First-principles data

We ran HSE on AgCaHgLaO4 in P2/c, No. 13 and found that its calculated electronic band gap is 3.7 eV.
We ran r²SCAN+rVV10 on the (111) surface of K2Ba5F12 in P1 and found that its surface energy σ is 0.4 J m-2.
We ran r²SCAN+rVV10 on Hg3Na16Te8 in R-3m, No. 166 and found that its theoretical density is 3.94 g/cm³, its ΔE vs. competing phases is 28 meV per atom, its cohesion energy is 2.45 eV per atom and its total density of states (TDOS) at E_F is 0.02 per eV per atom.
We ran r²SCAN on AgBa4O12Ta3 in R-3m, No. 166 and found that its ΔH_f is -3.0 eV per atom.
We ran r²SCAN on Co2O3 in Fddd, No. 70 and found that its theoretical density is 6.02 g/cm³, its ΔE vs. competing phases is 119 meV per atom and its cohesion energy is 4.80 eV per atom. When Co2O3 (hexagonal) is measured, the density is 5.18 g/cm³.
We ran r²SCAN on Cu5V12O30 in C2/m and found that its theoretical density is 4.40 g/cm³, its ΔE vs. competing phases is 4 meV per atom, its cohesion energy is 5.65 eV per atom and its total density of states (TDOS) at E_F is 0.21 per eV per atom.
When a (103)-oriented surface of GaN4PZn2 in I-4, No. 82 is calculated with r²SCAN (remark: may be polar), the surface energy σ is 2.4 J m-2.
We ran r²SCAN0 on ordered Cs0.9375Na0.0625CaIBr2 in Fmm2, No. 42 and found that its ΔH_f is -2.2 eV per atom.
We ran r²SCAN+rVV10 on a (001)-oriented surface of permingeatite (Cu3SbSe4) and found that its work function Φ is 5.0 eV.
We ran r²SCANh on Ho3Ga8 in Immm and found that its V/N is 19 Å3/atom.
When ScNi4Sn in F-43m is calculated with r²SCAN, the V/N is 13 Å3/atom. In the lab, it shows a volume of 13.67 Å³/atom (diffraction).
When B4CoMo in Pmma, No. 51 is calculated with r²SCAN, the total magnetic moment per atom is 0.0 μ_B/atom.